Calculated properties

[DFT (r2SCAN)] La3Ir9Pb2B4 (space group P6/mmm): average volume per atom = 16.3 A^3/atom
[hybrid DFT (HSE06)] Li2CuInAs2 (space group I-42d, no. 122): calculated energy gap = 0.68 eV
[DFT (PBE)] TlErS2 (space group R-3m, no. 166): crystallographic density D_x = 6.94 g cm⁻³, decomposition energy ΔE_d (compound minus competing phases) = -58 meV per atom [measured: density = 6.9 g/cm³ (alpha-NaFeO2 type)]
[r²SCAN+U+rVV10] Cr2VF6 (space group P4_2/mnm, no. 136): crystallographic density D_x = 3.84 g cm⁻³
[DFT (r2SCAN)] AgNbS2 (space group P6_3/mmc, no. 194): average volume per atom = 17.7 A^3/atom
[rev-vdW-DF2] CuTa2S6 (space group C2/m, no. 12): magnetic moment = 0.00 Bohr magnetons per atom
[r²SCAN+rVV10] NaVF4 (space group I4_1md, no. 109): crystallographic density D_x = 3.36 g cm⁻³, decomposition energy ΔE_d (compound minus competing phases) = 42 meV per atom, energy of cohesion = 4.81 eV per atom
[DFT (r2SCAN)] L12 FePd3: bulk modulus = 187 GPa [measured: bulk modulus = 183 GPa (atomically ordered cubic (Cu3Au type), high-pressure powder neutron diffraction)]
[DFT (r2SCAN)] Pr8Ru4I3 (space group R-3m, no. 166): crystallographic density D_x = 6.41 g cm⁻³, decomposition energy ΔE_d (compound minus competing phases) = 87 meV per atom, total DOS at the Fermi energy = 0.50 per eV per atom
[DFT (r2SCAN)] CsCuHfSe2S (space group Cmcm): magnetic moment = 0.00 Bohr magnetons per atom
[DFT (r2SCAN)] NaFeMoO5 (space group C2/c, no. 15): largest site-resolved magnetic moment = 3.61 Bohr magnetons, magnetisation μ_0M = 0.00 T, ferromagnetic stabilization energy relative to the lowest competing magnetic order = -254 meV per magnetic atom
[DFT (r2SCAN)] SrReOF4 (space group C2/c, no. 15): formation energy from the elements = -2.91 eV per atom
[DFT (r2SCAN)] AcNi2Sn2 (space group C2/m, no. 12): bulk modulus = 86 GPa
[DFT (r2SCAN)] Ti2NiP2 (space group P6_3/mmc, no. 194): average volume per atom = 13.9 A^3/atom
[DFT (r2SCAN)] Y2Co15Cu2 (space group C2/m, no. 12): crystallographic density D_x = 8.18 g cm⁻³, decomposition energy ΔE_d (compound minus competing phases) = 41 meV per atom, energy of cohesion = 4.61 eV per atom, total DOS at the Fermi energy = 0.69 per eV per atom
[DFT (r2SCAN)] Li2AgB2 (space group P-6m2, no. 187): formation energy from the elements = -0.17 eV per atom
[DFT (PBE)] DyNi2Si2 (space group I4/mmm, no. 139): crystallographic density D_x = 7.43 g cm⁻³, decomposition energy ΔE_d (compound minus competing phases) = -67 meV per atom, total DOS at the Fermi energy = 0.64 per eV per atom
[DFT (r2SCAN)] Rb3AcV2O8 (space group P-3m1, no. 164): magnetic moment = 0.00 Bohr magnetons per atom
[PBE linear response, Monte Carlo] V3O5(OH) (space group Cm, no. 8), transition: Curie: T_C from linear-response J_ij = 675 K
[DFT (r2SCAN)] BaIr2Ge5 (space group P4mm, no. 99): crystallographic density D_x = 9.43 g cm⁻³, decomposition energy ΔE_d (compound minus competing phases) = 53 meV per atom, energy of cohesion = 4.86 eV per atom, total DOS at the Fermi energy = 0.33 per eV per atom
[r²SCAN+rVV10] MnCu2BeAs (space group P4/nmm, no. 129): largest site-resolved magnetic moment = 3.73 Bohr magnetons, magnetisation μ_0M = 0.00 T, magnitude of the spin polarisation P at the Fermi energy = 0.0 %, ferromagnetic stabilization energy relative to the lowest competing magnetic order = -96 meV per magnetic atom
[r²SCAN+D4] GeI4Br (space group P-1, no. 2): magnetic moment = 0.00 Bohr magnetons per atom
[DFT (PBE)] Cs4SbF (space group I4_1/a, no. 88), no spin: formation energy from the elements = -1.08 eV per atom
[DFT (r2SCAN)] Li4ZnF6 (space group R3): average volume per atom = 9.3 A^3/atom
[hybrid DFT (HSE06)] Ca3Br2F4 (space group I4/mmm, no. 139): magnetic moment = 0.00 Bohr magnetons per atom
[r²SCANh] layered LiVO2: largest site-resolved magnetic moment = 1.48 Bohr magnetons, magnetisation μ_0M = 0.00 T, ferromagnetic stabilization energy relative to the lowest competing magnetic order = -63 meV per magnetic atom
[DFT (r2SCAN)] ScMnCo4 (space group P63mc): magnetic moment = 1.69 Bohr magnetons per atom
[DFT (r2SCAN)] MgHfF6 (space group P42/m): formation energy from the elements = -3.98 eV per atom
[DFT (PBE)] magnesium manganese silicate (space group Pc, no. 7): largest site-resolved magnetic moment = 3.94 Bohr magnetons, magnetisation μ_0M = 0.00 T, ferromagnetic stabilization energy relative to the lowest competing magnetic order = -10 meV per magnetic atom
[r²SCAN+U] MnVF6 (space group R-3, no. 148): formation energy from the elements = -3.02 eV per atom
[r²SCAN+rVV10] K5Sc3Mo2S10 (space group C2/m, no. 12): average volume per atom = 21.8 A^3/atom
[r²SCAN+rVV10] IrTeBr (space group P3m1, no. 156): E_exfol = 18.5 meV/Å²